Computed values

With r2SCAN, we obtain for SrSiO₃ (strontium metasilicate) (I4̄) a calculated Eg of 4.43 eV. With r2SCAN, we obtain for Ga1 Mn5 Ni2 Sn1 (P3m1) (remark: the magnetic order is undecided) a magnetic moment of 0.00 μ_B/atom. Calculations on double perovskite barium zinc tungstate with r2SCAN yield a calculated density of 7.67 g cm⁻³, an energy relative to competing phases of -17 meV/atom and a cohesive energy of the solid of 5.76 eV/atom. With PBE+U, we obtain for Cu1 Ni3 O4 (P4/nmm) a calculated density of 6.56 g cm⁻³ and a D(EF) of 0.32 per eV per atom. Calculations on Bi1 Ca1 Cs1 (P4/nmm) with r2SCAN yield a mean atomic volume of 45.6 A^3/atom. Calculations on Sc2CBr (R-3m) with r2SCAN yield a mean atomic volume of 17.1 A^3/atom. With HSE06, we obtain for O1 P1 Y1 Zn1 (P6₃mc) a calculated Eg of 1.76 eV. Calculations on Hf1 Re1 (Pm3̄m) with r2SCAN (remark: with spin-orbit coupling) yield an energy relative to competing phases of 33 meV/atom. With r²SCAN+rVV10, we obtain for As1 Mn1 O1 Y1 (P4/nmm) an E_f of -1.96 eV/atom. Calculations on α-iron(III) fluoride with r²SCAN+U yield a calculated smallest valence-to-conduction band separation at the same k-point of 4.15 eV. With r²SCAN+U, we obtain for Cr1 O3 V1 (P6₃/mmc) a mean atomic volume of 10.4 A^3/atom. Measurements on TiFe (Pm-3m) find a formation enthalpy of -45 kJ/mol (at 298 K, by solution calorimetry). Calculations on CsCl-type TiFe with the RPA on formation and cohesion (on r²SCAN's orbitals) (remark: from hcp Ti) yield a formation energy in the random phase approximation of -0.36 eV/atom.